Calculated properties

crystal; symmetry; experimental value; functional; result
Ti₄TaIr₃; Im3̄m; -; r2SCAN meta-GGA; net moment 0.00 μB per atom
FeB-type YNi; Pnma; volume = 20.34 Å³/atom (diffraction); r2SCAN meta-GGA; volume 20.1 Å³ per atom
AgCd2InSe4; I-42m; -; r2SCAN meta-GGA; "shear modulus 14 GPa; Young's modulus 39 GPa"
Gd₂HgS₄; Fd3̄m; -; r2SCAN meta-GGA; bulk modulus 64 GPa